- CoAgIr(100) surface in Imm2, No. 44, 4.0 Å film: DFT-PBEsol electronic density of states near the Fermi level (within about 0.2 eV) 1.584 states/eV per atom, maximum atom-resolved spin moment 2.021 μ_B
- Cs2TeI6 in Fm-3m, Se substituting for Te, 1 in 4: DFT-r2SCAN lattice parameter a 11.84 Å, average bond length at the dopant site (6 nearest neighbors) 2.832 Å, volumetric strain based on volume per atom -1.397 %
- Ag2Zn in I4/mmm, No. 139: DFT-PBE electronic density of states near the Fermi level (within about 0.4 eV) 0.273 states/eV per atom
- Ge3Br2I4 in P-3m1, neutral I vacancy (site 1 of 2), 36-atom cell: rev-vdW-DF2 net spin magnetisation per cell 0.997 μ_B, maximum atom-resolved spin moment 0.132 μ_B
- rock-salt lanthanum monoselenide: r2SCAN+D3(BJ) electronic density of states near the Fermi level (within about 0.2 eV) 0.594 states/eV per atom, average band velocity magnitude at EF 6.940 10⁵ m/s
- WMoSe4 in Pmmn, No. 59, neutral W antisite on the Mo site, 24-atom cell: r2SCAN+D3(BJ) mean radial shift ⟨Δr⟩ of the defect's first neighbours (negative if inward) 0.000 Å, maximum displacement of a host atom from its unrelaxed position 0.007 Å
- rock-salt caesium chloride, neutral H interstitial, 32-atom cell, Cs-rich: PBE+D3(BJ) (remark: doubtful: it includes the strain energy of another functional's geometry) E_form 2.27 eV
- SnSiO4 in C2221: DFT-PBE lattice parameter a 7.430 Å, length of lattice vector b 7.444 Å, unit-cell parameter c 7.571 Å
- MnBi2Te4 in R-3m, No. 166, atomically thin sheet, 1 layer: TPSS electron affinity (EA) 3.99 eV
- 8H-carborundum, B-on-C substitution (site 3 of 4), 12.5% B: DFT-HSE06 calculated occupied-unoccupied gap 0.000 eV
- Mg2SnSiN4 in I-4, No. 82, neutral vacant Si site, 32-atom cell: DFT-PBE net spin magnetisation per cell 4.001 μ_B
- V2MnFe in P4/mmm, No. 123: DFT-PBE formation enthalpy -0.22 eV/atom
- InGaAs2 in R3m, No. 160, neutral As antisite on the In site (site 2 of 2), 32-atom cell, from the pure elements: MACE-MPA-0 (machine-learned potential) E_form 1.28 eV
- stannic oxide(0001) surface in P3_121, No. 152, 6.3 Å film: DFT-PBEsol ionization energy 7.85 eV; vs measured: SnO2 (P42/mnm): ionisation energy 8.6 eV
- RuRhO4(001) surface in P2_1/c, No. 14, 10.3 Å film: MACE-MPA-0 (machine-learned potential) surface energy 1.25 J m-2
- Mg2SnSiO6 in R3, No. 146, Fe-on-Si substitution, 1 in 4: DFT-PBEsol lattice parameter a 5.059 Å, unit-cell parameter c 13.66 Å, average bond length at the dopant site (6 nearest neighbors) 1.896 Å, volumetric strain based on volume per atom 0.886 %
- anatase-type ZrO2 in I41/amd, (110) surface, 7.1 Å film: HSE06@PBE calculated direct gap Eg,dir 5.248 eV; vs measured: bulk ZrO2 (monoclinic, P21/c): smallest direct gap 5.3 eV (electron energy loss spectroscopy)
- FeCoPtNi in Pmm2, No. 25: DFT-PBEsol formation enthalpy -0.06 eV/atom
- Hg2Zn3S5 in Cm, No. 8, As-on-S substitution (site 2 of 5), 1 in 15: DFT-r2SCAN substitution energy 2.52 eV
- Ge3Si in P3m1, No. 156, neutral vacant Ge site (site 4 of 9), 36-atom cell: DFT-PBE (remark: doubtful: the moment doesn't fit the electron count, so bands are partly filled on this k-mesh) net spin magnetisation per cell 0.586 μ_B, maximum atom-resolved spin moment 0.078 μ_B
- CsTiICl2 in P4/mmm: SevenNet-l3i5 (machine-learned potential) B0 26 GPa
- Lu2TaNbO8 in P2, No. 3: DFT-HSE06 calculated widest DOS gap near the Fermi level EF 5.167 eV, calculated occupied-unoccupied gap 5.167 eV
- FeB-type titanium monosilicide(100) surface, 12.9 Å film: PET-OMat-S (machine-learned potential) surface energy 2.27 J m-2
- CsPbBrCl2 in P4/mmm: PET-OMAD-S (machine-learned potential) (remark: doubtful: the cell and its end members may not have kept one structure) alloy formation enthalpy from the Pm-3m parent compounds CsPbBr3 and CsPbCl3 1.775 meV atom⁻¹
- Ti2Pd3(001) surface in Cmcm, No. 63, 6.8 Å film: DFT-PBEsol electronic density of states near the Fermi level (within about 0.2 eV) 0.966 states/eV per atom
- HfZrN2 in P-6m2: DFT-PBEsol electronic density of states near the Fermi level (within about 0.4 eV) 0.256 states/eV per atom
- 2H-MoS2 in P63/mmc, neutral Mo vacancy, under +1% of biaxial strain in the (0001) plane, 24-atom cell: DFT-PBEsol (remark: doubtful: the moment doesn't fit the electron count, so bands are partly filled on this k-mesh) net spin magnetisation per cell 1.812 μ_B, maximum atom-resolved spin moment 0.232 μ_B
- In3Al2N5 in R3m, No. 160, Ti-on-In substitution (site 2 of 3), 1 in 12: DFT-PBE lattice parameter a 3.365 Å, unit-cell parameter c 41.87 Å, average bond length at the dopant site (4 nearest neighbors) 1.950 Å, volumetric strain based on volume per atom -0.891 %
- Ni3Sn2Bi2 in C2/m: DFT-PBEsol shortest interatomic contact 2.550 Å
- Zn4Se2TeS in I-42m, (100) surface, 11.4 Å film: WC ionization energy 4.68 eV
- SrBiS2F, atomically thin sheet: DFT-HSE06 electron affinity (EA) 4.18 eV
- YCdInO4 in R3m, No. 160, neutral vacant In site, 28-atom cell: DFT-PBE net spin magnetisation per cell 3.001 μ_B, maximum atom-resolved spin moment 0.404 μ_B